Computed values

PBEsol run on Rb2PbSe2 (space group Ibam), on the lattice of Rb2PbTe2 finished: hole conductivity effective mass (directional harmonic mean) = 2.564 m0
rVV10 run on C10H12N2 (space group P2_1/c), at 1.5 GPa finished: calculated lowest direct bandgap = 3.696 eV
PBEsol+SOC run on AsTe (space group Fm-3m), +1% uniaxial strain along [001] finished: average volume per atom = 25.2 Å^3/atom
r2SCAN run on Li2GaMnSe4 (space group P2/m), spins alternating (100) planes finished: N(E) within ~0.4 eV of E_F = 0.258 states/eV per atom, maximum local spin moment = 3.878 Bohr magnetons
PET-OMat-S (machine-learned potential) run on Pd5Pt (space group P-62m) finished: E_form = 0.01 eV/atom
r2SCAN run on LaLi3Al2 (space group P6/mmm), +0.5% uniaxial strain along [11-20] (remark: doubtful) finished: a-axis lattice constant = 5.430 Å, ⟨d_NN⟩ = 2.819 Å, mean ε_trans = -1.281 %
r2SCAN run on Rh5TlAl4 (space group P4/mmm), +3.6% shear strain between [100] and [001] finished: N(E) within ~0.2 eV of E_F = 0.251 states/eV per atom, strain energy = 2.390 meV/atom, shear stress = 1.477 GPa
WC run on SiO2 (space group P6322), -1.6% uniaxial strain along [0001] finished: calculated lowest direct bandgap = 5.762 eV; vs expt.: unstrained SiO2 (P42/mnm): optical gap 8.75 eV (single crystal, 290 K, optical absorption threshold)
r2SCAN run on AlMo8 (space group I4/mmm) finished: K_0 = 247 GPa
PET-MAD-S 1.6 (machine-learned potential) run on Sn3TiTeSe7 (space group Cm) (remark: doubtful: it includes the strain energy of another functional's geometry) finished: E_form = -0.56 eV/atom
HISS+SOC run on SbS (space group P-3m1) (remark: doubtful: the k-points may have missed a band edge, or a crossing of bands) finished: calculated lowest direct bandgap = 0.160 eV
r2SCAN run on AlAg5Zn2 (space group I4/mmm), on the lattice of MgAg5Zn2 (remark: doubtful: the k-mesh, or the interpolation on it, may be too coarse) finished: N(E) within ~0.2 eV of E_F = 0.222 states/eV per atom
LDA run on Sr3TiFe2O9 (space group P4/mmm), +1.6% uniaxial strain along [110] finished: N(E) within ~0.4 eV of E_F = 0.219 states/eV per atom, spin polarisation near the Fermi level = -31.65 %, maximum local spin moment = 2.611 Bohr magnetons
r2SCAN run on Sn4Cd4SeSTe6 (space group P-1), on the lattice of Sn4Ge4SeSTe6 finished: ⟨d_NN⟩ = 2.953 Å, average distance from the Cd site to its 6 nearest neighbors = 3.023 Å
PBEsol run on titanium(IV) selenide, 2D form (remark: without LO-TO splitting) finished: highest-frequency Γ mode without LO–TO splitting = 309 cm-1
PBEsol run on ordered MnSn0.5Ge0.5 (space group I4mm), +1% biaxial strain in the (001) plane finished: N(E) within ~0.2 eV of E_F = 0.637 states/eV per atom, average electron speed at the Fermi level = 1.367 10⁵ m/s, strain energy = 2.624 meV/atom, mean in-plane stress (negative in compression) = 2.668 GPa
PBEsol run on HfTa2VC3 (space group R3m), -1% biaxial strain in the (0001) plane finished: average volume per atom = 11.8 Å^3/atom
r2SCAN run on Au6Mn5 (space group Immm) finished: N(E) within ~0.4 eV of E_F = 0.403 states/eV per atom, spin polarisation near the Fermi level = -0.12 %, maximum local spin moment = 4.106 Bohr magnetons
OFR2 run on wolfram (space group Cccm) finished: average volume per atom = 16.2 Å^3/atom; vs expt.: W (Im-3m): volume 15.85 Å³/atom (diffraction)
optPBE-vdW run on TaMoAsSb (space group Imm2) finished: N(E) within ~0.2 eV of E_F = 0.457 states/eV per atom, average electron speed at the Fermi level = 3.723 10⁵ m/s
PBEsol run on Lu2AsTe (space group P6_3/mmc), on the lattice of Sc2AsTe finished: c33 = 182.4 GPa, c44 = 106.6 GPa, Poisson's ratio (Voigt–Reuss–Hill average) = 0.273, longitudinal sound velocity v_l (polycrystalline) = 4.392 km s⁻¹, isotropic aggregate V_S = 2.456 km s⁻¹, θ_D from the mean sound velocity = 290.5 K
LDA run on Cd6S2Se3Te (space group Pm), +1.6% uniaxial strain along [001] (remark: doubtful: the gap is so narrow that the bands may be crossed or inverted) finished: calculated bandgap = 0.07 eV
LAK run on MnMoO4 (space group P4/nbm) (remark: not the ground state) finished: magnetic moment per atom = 0.83 μ_B/atom
PET-OMat-S (machine-learned potential) run on In7N2P5 (space group I-4m2) finished: E_form = -0.06 eV/atom